Simulation summary

[HSE06] BaLaS₂ in C2/m: electronic density of states near the Fermi level (within about 0.4 eV) = 0.343 states/eV per atom, ω_max(Γ) of the simulation cell = 243.1 1/cm
[PBEsol] Pb₄O₂F₂IBr in Cmm2: ΔEf = -1.51 eV per atom
[HSE06] Rb₂AcLaSe₄ in P2/m (remark: doubtful): effective mass of electrons = 0.56 m_e
[rVV10] 2H-VTe2 in P63/mmc: net magnetic moment μ = 0.31 μ_B/atom
[HSE12s] double perovskite barium manganese tungstate (remark: not the ground state): highest spin magnetic moment among all atomic sites = 4.482 μ_B [experiment: ordered moment 4.5 μB (for Mn, give or take 0.1, at 2 K, by neutron diffraction, on a powder)]
[r2SCAN] Mg2Zn4Se5Te in P3: hole conductivity effective mass (directional harmonic mean) = 0.382 m_e, ω_max(Γ) of the simulation cell = 289.5 1/cm
[PET-MAD-S 1.6+D3(BJ) (machine-learned potential)] ordered In₀.₅Al₀.₅Cl₃ in C2: average volume per atom = 24.3 Å³ per atom
[PBEsol0] NiWO4 in P2/c, +1% biaxial strain in the (001) plane (remark: not the ground state): net magnetic moment μ = 0.33 μ_B/atom
[SCAN] AuGaSe2 in I-42d: average volume per atom = 24.3 Å³ per atom
[HSE06] AsNO in P32: calculated lowest direct bandgap = 4.224 eV
[HSE06] ordered Sn₀.₅Ge₀.₅As in I-42d: average volume per atom = 25.2 Å³ per atom
[HSE06+D3(BJ)] silicon(IV) selenide (SiSe₂) in P-3m1: calculated bandgap = 1.05 eV [experiment: SiSe2 (phase not stated): band gap 2.4 eV]
[HSE06] Nb₅Ag in Cmmm, +3% uniaxial strain along [100], other dimensions held: lowest zone-centre optic mode frequency (negative when imaginary) = 88.46 1/cm
[r2SCAN+D4] Au₃Cu in I4/mmm: electronic density of states near the Fermi level (within about 0.2 eV) = 0.266 states/eV per atom, average vF = 11.91 10⁵ m/s
[TM] lithium indate (LiInO₂) in R-3m: average volume per atom = 10.9 Å³ per atom
[HSE06] YHfP₂ in R-3m: calculated bandgap = 0.00 eV
[RPA@r2SCAN] L12 PdCu3 in Pm-3m: ΔE relative to I4/mmm = -9.79 meV per atom
[PBEsol+D3(BJ)] Zn₄SSeTe₂ in P3m1 (remark: without LO-TO splitting): highest optical phonon frequency at Γ = 341 1/cm
[r2SCAN+D3(BJ)] Al₄S₄TeSe in Cm, -4.5% biaxial strain in the (100) plane, other dimensions held: lowest zone-centre optic mode frequency (negative when imaginary) = 50.82 1/cm
[BEEF-vdW] ZrRuRhGa in F-43m: electronic density of states near the Fermi level (within about 0.2 eV) = 0.109 states/eV per atom, isotropic shear modulus μ (Hill approximation) = 87.00 GPa, Young's modulus (Voigt–Reuss–Hill average) = 225.3 GPa, C11 = 295.8 GPa, C12 = 126.4 GPa, C44 = 88.57 GPa
[TPSS] Zr₃IrCoNiAl₃ in P-6: electronic density of states near the Fermi level (within about 0.2 eV) = 0.523 states/eV per atom
[r2SCAN] ZnInNO in Pmc21: mean κ_lat (T = 300 K) = 16.29 W/(m K), Tr(κL)/3 at 300 K with zero isotopic mass variance = 16.57 W/(m K)
[PBEsol] Sc₂Al₃AgSe₈ in Imm2 (remark: doubtful: the gap is so narrow that the bands may be inverted): hole conductivity effective mass (directional harmonic mean) = 0.378 m_e
[OFR2] W₄MoAl in P4/mmm: average volume per atom = 15.5 Å³ per atom
[MACE-MPA-0 (machine-learned potential)] Ni₇Hg in Fm-3m: ΔEf = 0.18 eV per atom
[HSE06] tetragonal Rh₂CoSb: lowest zone-centre optic mode frequency (negative when imaginary) = 93.05 1/cm
[PBEsol] Ag2TlBiCl6 in R3, +2% biaxial strain in the (0001) plane: E_strained − E_unstrained = 1.852 meV per atom, average in-plane stress (tensile positive) = 0.555 GPa
[PBEsol] Ba₅P₄ in Cmce, +3% biaxial strain in the (001) plane: average volume per atom = 32.6 Å³ per atom [experiment: unstrained Ba5P4 (Pnma): volume 32.10 Å³/atom (diffraction)]
[HSE06] InGa6P7 in Imm2, +2.4% biaxial strain in the (001) plane, other dimensions held: calculated lowest direct bandgap = 2.090 eV
[SOGGA11] FeRu2Co3Ga6 in C2/m: average volume per atom = 13.1 Å³ per atom
[PBEsol] AgHg2InTe4 in I-42m: isotropic shear modulus μ (Hill approximation) = 14.24 GPa, Young's modulus (Voigt–Reuss–Hill average) = 38.51 GPa, C11 = 54.47 GPa, C12 = 37.70 GPa, C13 = 37.79 GPa, C33 = 54.06 GPa
[r2SCAN] SrMg₂PAs in P3m1: average volume per atom = 24.1 Å³ per atom